{"formula": "cubic potassium tantalate", "case": "+2% (001) biaxial strain", "xc": "GW (G0W0@PBE)", "calculated minimum direct band gap [eV]": 3.706, "experimental value": "unstrained KTaO3 (Pm-3m): smallest direct gap 4.35 eV (single crystal, spectroscopic ellipsometry)"}
{"formula": "La2GaYO6", "sg": "R-3", "xc": "DFT (PBE)", "density [g/cm3]": 6.359, "mean NN distance [Å]": 2.123, "lattice parameter a [Å]": 5.883, "cell parameter along the c axis [Å]": 13.91, "mean Y-site bond distance (CN = 6) [Å]": 2.238}